Calculations on CaZnOSe (P63mc) with PBEsol yield a static dielectric constant of 12. With HSEsol+SOC, we obtain for InAu2Sb (Pm) (remark: doubtful: it relaxed to a cell whose proportions differ from the given one's by over 8%) a volume of 21 Å³ per atom. As measured, unstrained In (I4/mmm) has a volume of 25.49 Å³/atom (diffraction). With PET-OMat-S (machine-learned potential), we obtain for In (I4/mmm) (+1.5% biaxial strain in the (100) plane) a volume of 28 Å³ per atom. With r²SCAN, we obtain for Mg2Pt3Zn3 (Amm2) a formation energy of -0.7 eV per atom. Calculations on Sc2Y3AlN6 (Cmmm) with LDA (remark: doubtful: it includes the strain energy of another functional's geometry) yield a formation energy of -1.9 eV per atom. Calculations on Au3In (P63/mmc) with HSE06 (remark: doubtful: it includes the strain energy of another functional's geometry) yield a formation energy of -0.1 eV per atom. Calculations on LiYSSe (R3m) with revPBE0 yield a theoretical band gap of 3.4 eV. Calculations on Pb2MgSSe2 (Imm2) with HISS yield a volume of 25 Å³ per atom. With HSE06, we obtain for TiIrRhCu (F-43m) a lowest optical phonon at the zone centre (negative if imaginary) of 165.4 cm⁻¹. Calculations on Ta2Pd (Fmmm) with HSE06 (remark: doubtful: it includes the strain energy of another functional's geometry) yield an energy relative to the P4/nmm structure of 49.57 meV/atom. With PBEsol, we obtain for LaLuH4 (P4/mmm) (SL with (m, n) = (1, 1)) a resistivity times mean free path, ρλ (mean over directions) of 16.71 10⁻¹⁶ Ω m², a resistivity times mean free path, ρλ (in the basal plane) of 16.55 10⁻¹⁶ Ω m², a resistivity times mean free path, ρλ (along c) of 17.03 10⁻¹⁶ Ω m², a Poisson's ratio (Hill average) of 0.260, a longitudinal speed of sound in a polycrystal of 4.410 km/s and a transverse speed of sound in a polycrystal of 2.510 km/s. With HSE06, we obtain for BaGaSiF (P4/nmm) a formation energy of -1.7 eV per atom. With HSE06+BSE, we obtain for Mg4TiSiO8 (F-43m) a binding energy of the lowest direct exciton of 1.847 eV, an energy of the lowest bright exciton of 4.758 eV and a refractive index at 589 nm with excitons of 1.861. With r²SCAN-L, we obtain for B2 CoHf (Pm-3m) a magnetic moment of 0.5 μB per atom. Calculations on TiSi3C4 (Amm2) (-2% biaxial strain in the (001) plane) with GFN1-xTB (tight binding) yield a volume of 11 Å³ per atom. Calculations on Ba4CoCuO6 (C2/m) with r²SCAN yield a largest spin moment on one atom of 1.685 μB. With PBEsol, we obtain for Nb2PdSi2 (Immm) a theoretical band gap of 0.0 eV. With PBEsol+D4, we obtain for KBrCl2 (P63/mmc) (keeping the RbBrCl2 lattice) a lowest optical phonon at the zone centre (negative if imaginary) of 11.18 cm⁻¹, a mean electronic relative permittivity of 2.501, a long-wavelength refractive index (mean over directions) of 1.581 and a birefringence (extraordinary less ordinary index) of 0.534. Calculations on zircon-type lutetium vanadate (I41/amd) (ε_[110] = -1%, uniaxial) with r²SCAN yield a static dielectric constant of 12. Calculations on WPd2 (I4/mmm) with PBEsol yield a density of states within about 0.2 eV of the Fermi level of 0.680 states/eV per atom, a mean Fermi velocity of 1.894 10⁵ m/s, a Drude plasma energy (mean over directions) of 2.004 eV, a Drude plasma energy (in the basal plane) of 2.041 eV, a Drude plasma energy (along c) of 1.929 eV and a resistivity times mean free path, ρλ (mean over directions) of 33.11 10⁻¹⁶ Ω m². With r²SCAN, we obtain for Hf3Rh6Zn2Ga (Immm) (at 10 GPa) a density of states within about 0.4 eV of the Fermi level of 0.407 states/eV per atom. In experiments on BN (hexagonal (layered), P63/mmc), the smallest direct gap is 6.42 eV (film, 300 K, photocurrent excitation spectroscopy). With r²SCAN, we obtain for BN (F-43m) (+1.2% uniaxial strain along [001]) a theoretical smallest direct gap of 9.468 eV. Calculations on Cd2Zn3Te5 (I-4m2) with SOGGA (remark: without LO-TO splitting) yield a highest zone-center phonon of 194 cm⁻¹. With PBEsol+SOC, we obtain for WMoPt4 (P4/mmm) (ε_[001] = +1.6%, uniaxial) a density of states within about 0.2 eV of the Fermi level of 0.672 states/eV per atom.